DFT results

We ran EAM (force field) on Cu4Pd [C2/m] and found that its min. optical phonon freq. at Γ (imag. as negative) is 106.4 1/cm.

We ran LDA on Ru2Pu [P6_3/mmc] and found that its cell volume per atom is 16.3 Å³ per atom. Measurements on Ru2Pu (Fd-3m) find a volume of 17.38 Å³/atom (diffraction).

We ran PET-OMat-S (machine-learned potential) on Cs3MoO8 [I-42m] and found that its bulk elastic modulus is 25 GPa.

We ran r²SCAN on BaHfSb2O8 [C2/m] and found that its calculated smallest valence-to-conduction band gap at the same k-point is 3.188 eV.

When Al2CoRu [P4/mmm] is calculated with PBEsol, the density of electronic states g(E) within roughly 0.2 eV on either side of the Fermi level is 0.668 states/eV per atom and the average v_F is 3.897 10⁵ m/s.

We ran revTPSS on GeAsSe [Pnna] (+4.5% [100] uniaxial strain) and found that its calculated smallest valence-to-conduction band gap at the same k-point is 1.577 eV.

We ran PBEsol on YFeO3 [R-3c] (remark: doubtful) and found that its cell volume per atom is 10.4 Å³ per atom. When YFeO3 (Pnma) is measured, the volume is 11.19 Å³/atom (diffraction).

We ran PBEsol on H2V2O5 [C2/m] and found that its density of electronic states g(E) within roughly 0.2 eV on either side of the Fermi level is 0.294 states/eV per atom, its spin polarisation near the Fermi level is 90.81 % and its maximum site-projected spin moment is 0.994 μB.

When AlAg2 [Cmcm] is calculated with PET-OMAD-S (machine-learned potential), the bulk elastic modulus is 108 GPa.

When WV2Si6 [C222] is calculated with PBEsol, the Debye temperature from elastic constants is 701.3 K.

When L10 IrNb is calculated with HSEsol, the calculated energy band gap is 0.00 eV. Measurements on IrNb (phase not stated) find a band gap of 0 eV (a metal, no gap).

When Mg2CaGe2 [I4/mmm] is calculated with r²SCAN, the bulk elastic modulus is 55 GPa.

We ran PBEsol on Mn6CN2 [P-31m] and found that its lattice parameter a is 4.729 Å, its c-axis lattice parameter is 4.342 Å, its density is 7.298 g/cm^3, its avg. NN distance r_NN is 1.914 Å, its shortest Mn nearest-neighbour distance is 1.911 Å and its maximum first-shell bond length around manganese is 1.932 Å.

When Co8NiIr [P3m1] is calculated with r²SCAN, the magnetization M is 1.53 Bohr magnetons per atom.

When Y2SSe2 [R3m] is calculated with SevenNet-l3i5+D3(BJ) (machine-learned potential), the G_H is 16.80 GPa, the VRH Young's modulus is 44.29 GPa, the elastic stiffness c11 is 91.84 GPa, the elastic stiffness c12 is 30.55 GPa, the elastic stiffness c13 is 23.82 GPa and the elastic stiffness c33 is 47.41 GPa.

We ran PBEsol on L12 Co3Nb (+0.8% [001] uniaxial strain) and found that its calculated energy band gap is 0.00 eV.

We ran optB86b-vdW on InAl4P2As3 [I-4m2] and found that its cell volume per atom is 23.2 Å³ per atom.

We ran r²SCAN+D3(BJ) on AlGa2BP3Sb [P3m1] ((0001) in-plane biaxial strain of +1.5%) and found that its density of electronic states g(E) within roughly 0.2 eV on either side of the Fermi level is 0.103 states/eV per atom.

When Y4SnWS2 [P2/m] is calculated with WC, the ΔH_f is -0.95 eV atom⁻¹.

When MnSn2Se3S3 [Cm] is calculated with PBEsol, the maximum site-projected spin moment is 2.991 μB.

We ran HSE06 on Sn4CuAuPd2 [P-3m1] (fixed Co2AuCuSn4 cell) and found that its bulk elastic modulus is 171 GPa.

When MgZr3As [Pm-3m] is calculated with vdW-DF-cx, the bulk elastic modulus is 91 GPa.

We ran LDA on B-Ta2O5 [C2/c] (+2.25% [100] uniaxial strain) and found that its calculated energy band gap is 2.90 eV. Measurements on unstrained Ta2O5 (phase not stated) find a band gap of 4.1 eV (approximate value).

We ran SevenNet-l3i5 (machine-learned potential) on AlIn4P4Sb [Imm2] and found that its ΔH_f is -0.26 eV atom⁻¹.